SCAN predicts that LiNaCl2 in P4/mmm, no. 123 (remark: doubtful) has a highest zone-centre vibration of the computed cell of 215.8 cm⁻¹. HSE06 gives the diamond cubic Si (110) surface in Fd-3m, no. 227 (7.7 Å film with H-terminated surfaces) a calculated band gap of 1.87 eV. Experiment gives bulk Si (diamond cubic, Fd-3m) a band gap of 1.1 eV. PBE gives the CaKCO3F (11-20) surface in P-6m2, no. 187 (12.9-Å-thick slab) a surface energy of 0.42 J/m². PBEsol predicts that neutral V_S (site 3 of 3) in Sn3TiS7Te in R3m, no. 160 (pure-element reservoirs, 24-atom supercell) (remark: doubtful: it includes the strain energy of another functional's geometry) has a defect formation energy of 1.14 eV. PBE gives the orthorhombic Sr2Si (010) surface (5.2-Å-thick slab) a work function of 2.19 eV. PBEsol gives the fcc Pd (111) surface (6.7-Å-thick slab) a mean distance to the nearest neighbour of 2.745 Å, a distance between the film's outermost nuclei of 4.486 Å and a shortest distance between two atoms of 2.745 Å. SevenNet-0 (machine-learned potential) predicts that Na5ClBr4 in I4/mmm, no. 139 has a volume of 26.6 Å³ per atom. r2SCAN predicts that neutral V_Co (site 2 of 2) in Co2Ta in R-3m, no. 166 (biaxial ε∥ = +1% on (111), 24 atoms/cell) has a density of states within about 0.4 eV of the Fermi level of 1.138 states/eV per atom, a spin polarisation near the Fermi level of -4.90 % and a largest spin moment on one atom of 1.587 μB. PBE gives the Al4GaP4As (010) surface in Cm, no. 8 (3.9-Å-thick slab) an electron affinity of 3.73 eV. r²SCAN+D4 gives the AlGa2As3 (010) surface in Imm2, no. 44 (6.0-Å-thick slab) an electron affinity of 4.93 eV. RPBE predicts that the CdSrSbF (100) surface in P4/nmm, no. 129 (4.4-Å-thick slab) has an electron affinity of 2.63 eV. SevenNet-l3i5 (machine-learned potential) gives ZrSiC2 in R3m, no. 160 a lowest optical phonon at the zone centre (negative if imaginary) of 148.3 cm⁻¹. revPBE predicts that Bi_Nb (site 3 of 3) in MoNb5N6 in P-6m2, no. 187 (20% Bi-doped) has a density of states within about 0.4 eV of the Fermi level of 0.430 states/eV per atom. HSE06@PBE predicts that the Al2Ga3P2As3 (100) surface in Imm2, no. 44 (6.0-Å-thick slab) has an ionization potential of 5.72 eV. PBE gives the (110) surface of TlBi in F-43m (5.0 Å film) a surface energy of 0.15 J/m². PBEsol predicts that the wolframite-type TaScO4 (001) surface (7.6-Å-thick slab) has an ionization potential of 6.30 eV. r2SCAN predicts that a neutral Se vacancy (site 3 of 3) in TiSn2S3Se3 in P3m1 (36-atom cell, from the pure elements) (remark: doubtful: it includes the strain energy of another functional's geometry) has a defect formation energy of 1.46 eV. rev-vdW-DF2 gives a sheet of 1T-SnSe2 in P-3m1 (1 layer) an ionization potential of 6.16 eV. r2SCAN predicts that the w-BN (11-20) surface in P6_3mc, no. 186 (7.6-Å-thick slab) has an electron affinity of 2.33 eV. In the lab, BN (cubic, F-43m) shows an electron affinity of -0.3 eV. rev-vdW-DF2 predicts that neutral V_S (site 2 of 3) in W2S3Se in P3m1, no. 156 (24-atom supercell) has a mean outward shift of the defect site's first shell of neighbours of -0.053 Å and a largest shift of a host atom of 0.062 Å. PBEsol gives the Zn3Li (0001) surface in P6_3/mmc, no. 194 (4.3-Å-thick slab) a calculated band gap of 0.00 eV. r2SCAN gives the Ru3Sb (111) surface in Pm-3m, no. 221 (6.8-Å-thick slab) a density of states within about 0.2 eV of the Fermi level of 1.510 states/eV per atom. PBE gives NaLiTaNbO6 in R3 a hole mass (harmonic mean over directions) of 2.961 m_e and an energy of mixing from NaLiNb2O6 and NaLiTa2O6 in the R3 structure of 2.526 meV/atom. HSE06@PBE predicts that the hexagonal ZnS (10-10) surface (10.0-Å-thick slab) has an electron affinity of 3.49 eV. As measured, ZnS (phase not stated) has an electron affinity of 3.8 eV.